Calculated properties

With PBEsol, we obtain for trigonal Sc3Ga5BAl3N12 (No. 157) ((10-10) plane strained biaxially by -3%, remaining dimensions unchanged) (remark: without LO-TO splitting) an ω_max(Γ) of 860 cm^-1.
Calculations on rhombohedral AgNbS3 (No. 161) with MACE-MPA-0+D3(BJ) (machine-learned potential) (remark: without LO-TO splitting) yield an ω_max(Γ) of 390 cm^-1.
Calculations on tetragonal SiO2 (No. 141) with PBE (remark: without LO-TO splitting) yield an ω_max(Γ) of 900 cm^-1. In the lab, SiO2 (P42/mnm) shows a highest zone-centre phonon of 966.2 cm⁻¹ (Raman).
Calculations on orthorhombic Pt3Cd3Al2 (No. 25) with PET-OMAD-S (machine-learned potential) (remark: without LO-TO splitting) yield an ω_max(Γ) of 298 cm^-1.
Calculations on trigonal InAlN2 (No. 156) (-1.5% biaxial strain parallel to (0001)) with LDA (remark: without LO-TO splitting) yield an ω_max(Γ) of 738 cm^-1.
Calculations on MgCu2GeTe4 (I-4) with PET-MAD-S 1.6 (machine-learned potential) (remark: without LO-TO splitting) yield an ω_max(Γ) of 266 cm^-1.
Calculations on rhombohedral CdZnSe2 (No. 160) (+1% biaxial strain parallel to (0001)) with Stillinger-Weber (force field) (remark: without LO-TO splitting) yield an ω_max(Γ) of 314 cm^-1.
Calculations on rhombohedral Ti5C2N3 (No. 166) with MACE-MPA-0 (machine-learned potential) (remark: without LO-TO splitting) yield an ω_max(Γ) of 646 cm^-1.
Calculations on a sheet of PtTe2 with PBEsol (remark: without LO-TO splitting) yield an ω_max(Γ) of 183 cm^-1.
Calculations on trigonal Mo2Fe2NiSi4 (No. 156) with MACE-MPA-0 (machine-learned potential) (remark: without LO-TO splitting) yield an ω_max(Γ) of 274 cm^-1.
With CHGNet 0.3.0+D3(BJ) (machine-learned potential), we obtain for rhombohedral Sb2Te3 (No. 166) (+2% biaxial strain parallel to (0001)) (remark: without LO-TO splitting) an ω_max(Γ) of 123 cm^-1. Experiment gives unstrained Sb2Te3 (rhombohedral, R-3m) a highest zone-centre phonon of 165 cm⁻¹ (Raman spectroscopy).
Calculations on B20 CoSi (P213) (on the lattice of CoGe) with PBE (remark: without LO-TO splitting) yield an ω_max(Γ) of 356 cm^-1. As measured, unstrained CoSi (P213) has a highest zone-centre phonon of 420 cm⁻¹ (single crystal, infrared reflectivity).
Calculations on rhombohedral Mg4Hg3O7 (No. 166) with SevenNet-l3i5 (machine-learned potential) (remark: without LO-TO splitting) yield an ω_max(Γ) of 572 cm^-1.
Calculations on In2SeS (P-3m1) (-4.5% biaxial strain in the (0001) plane) with PBE+D4 (remark: without LO-TO splitting) yield an ω_max(Γ) of 305 cm^-1.
With PBE+D3(BJ), we obtain for trigonal In3GaSe2S2 (No. 156) (6 GPa) (remark: without LO-TO splitting) an ω_max(Γ) of 312 cm^-1.
With PET-OMat-S (machine-learned potential), we obtain for CoPt (P4/mmm) (on the lattice of PdPt) (remark: without LO-TO splitting) an ω_max(Γ) of 126 cm^-1.
With MACE-MPA-0 (machine-learned potential), we obtain for rhombohedral AgCu3Co2Sn2 (No. 160) (remark: without LO-TO splitting) an ω_max(Γ) of 201 cm^-1.
With EAM (force field), we obtain for tetragonal TiAlCu2 (No. 99) (remark: doubtful: it relaxed to a cell whose proportions differ from the given one's by over 8%; without LO-TO splitting) an ω_max(Γ) of 278 cm^-1.
With r2SCAN, we obtain for cubic K2TaSbO6 (No. 225) (remark: without LO-TO splitting) an ω_max(Γ) of 887 cm^-1.
With PET-MAD-S 1.6 (machine-learned potential), we obtain for B2Al3P4As (R3m) (remark: without LO-TO splitting) an ω_max(Γ) of 707 cm^-1.
With PBE, we obtain for cubic SrTiO3 (No. 221) (remark: without LO-TO splitting) an ω_max(Γ) of 510 cm^-1. In the lab, it shows a highest zone-centre phonon of 546 cm⁻¹ (cubic perovskite, earlier experimental reports).
Calculations on rhombohedral Co2Pd2Fe (No. 160) with EAM (force field) (remark: without LO-TO splitting) yield an ω_max(Γ) of 282 cm^-1.
Calculations on trigonal ZrTa (No. 164) with PET-OMat-S (machine-learned potential) (remark: without LO-TO splitting) yield an ω_max(Γ) of 164 cm^-1.
With PBE, we obtain for hexagonal ZnSe (+2.4% biaxial strain parallel to (10-10)) (remark: without LO-TO splitting) an ω_max(Γ) of 192 cm^-1. In the lab, unstrained ZnSe (zinc blende, F-43m) shows a highest zone-centre phonon of 205 cm⁻¹ (powder, 300 K, Raman scattering).